First-principles data

According to DD-r2SCANH, Sr2CdAsSb in #36 (+0.5% biaxial strain in the (010) plane) has a calculated smallest direct gap of 1.167 eV.

According to rVV10, CdI2-type hafnium disulfide (+1.5% shear strain between [1-100] and [11-20]) has a lowest zone-center optical phonon frequency (negative if imaginary) of 134.8 cm⁻¹, an average lattice thermal conductivity at room temperature of 10.28 W m-1 K-1, a κL (⊥ c, 300 K) of 13.84 W m-1 K-1 and a mean κ_lat of the monoisotopic crystal at room temperature of 10.34 W m-1 K-1.

According to PBEsol, BaNiO3 in P63mc has an a of 5.587 Å, a length of lattice vector c of 4.792 Å, a density of 6.256 g/cm^3, an average nearest-neighbor distance of 2.054 Å, a shortest Ba–neighbor distance in the first coordination shell of 2.805 Å and a maximum first-shell bond length around barium of 3.507 Å. Experiment gives BaNiO3 (P63mc) a = 5.631, c = 4.808 Å (diffraction).

At the PBEsol level, TiNi2P2 in #139 shows a lowest zone-center optical phonon frequency (negative if imaginary) of 147.7 cm⁻¹.

According to HSE06, Ag2ZnSnS4 in Pc (+1.5% biaxial strain in the (001) plane) has a calculated smallest direct gap of 1.807 eV, an E(ε) − E(0) of 2.751 meV atom⁻¹ and an average in-plane stress (σxx + σyy)/2 (tensile > 0) of 1.259 GPa.

According to PET-MAD-S 1.6 (machine-learned potential), ordered ZnS0.4Se0.4Te0.2 in #44 has a lowest zone-center optical phonon frequency (negative if imaginary) of 50.90 cm⁻¹, an average lattice thermal conductivity at room temperature of 12.41 W m-1 K-1 and a mean κ_lat of the monoisotopic crystal at room temperature of 12.92 W m-1 K-1.

According to PBEsol+DMFT, NbRu2Mn in Fm-3m has a largest long-lived d-shell local moment in the paramagnetic state of 3.725 μ_B and a highest instantaneous on-site magnetic moment of the d electrons of 3.870 μ_B.

At the r2SCAN level, LuAg2 in I4/mmm shows a lowest zone-center optical phonon frequency (negative if imaginary) of 114.0 cm⁻¹, a phonon-limited basal-plane resistivity at room temperature of 7.671 μΩ-cm, a phonon-limited electrical resistivity ρc at room temperature of 7.544 μΩ-cm, an EPC constant λ of 0.155 and an electronic MFP λe (T = 300 K) of 22.94 nm.

According to PBEsol, Ti6O in P-31m (-1% uniaxial strain along [11-20]) has an electronic DOS in a window of about ±0.2 eV centered on the Fermi energy of 0.757 states/eV per atom, an E(ε) − E(0) of 0.759 meV atom⁻¹ and a σ (uniaxial, tension positive) of -1.564 GPa.

According to LMBJ, defect chalcopyrite cobalt thiogallate has a magnetic moment per atom of 0.43 μB/atom.

At the SG4 level, NbPt in #51 (+1.8% shear strain between [010] and [001]) (remark: without LO-TO splitting) shows a highest optical phonon frequency at Γ of 217 cm⁻¹.

According to LDA, BaPbBO3Br in P3 has an incompressibility of 30 GPa.